Compound, Space group, System, Functional, Volume per atom [Å3/atom], lab value
Pb31MnSe32, Pm-3m, -, r2SCAN+rVV10, 28.7, -
Bi14WO24, P1, -, r2SCAN, 17.1, -
Ag3SnTe4, I-42m, -, r2SCAN, 32.7, -
Ca2Co3O8, C2/m, -, PBEsol, 10.9, -
Mg3Nb2O8, R-3m, -, r2SCAN, 11.9, -
NbSn, P2_13, -, r2SCAN, 20.2, -
CaGaP, P4/nmm, -, r2SCAN, 23.4, -
MnGe2Te4, R-3m, -, r2SCAN+rVV10, 27.1, -
PbPtTe3, P2_1/m, nonmagnetic calculation, r2SCAN+rVV10, 28.8, -
ε1-Cu3Ge, Pmmn, -, PBEsol, 12.2, -
CsSn4S8, R-3m, -, r2SCAN, 32.5, -
Ti3MoGa2, Cmmm, -, r2SCAN, 15.6, -
InB3O6, P6_3mc, -, r2SCAN, 12.3, -
LiGaGe-type LiBeSb, P6_3mc, -, HSE06+D3, 15.6, volume 16.78 Å³/atom (diffraction)
CuSbS2, Pnma, -, HSE06, 23.4, volume 20.69 Å³/atom (diffraction)
Ba8Au5, C2/m, -, r2SCAN, 41.1, -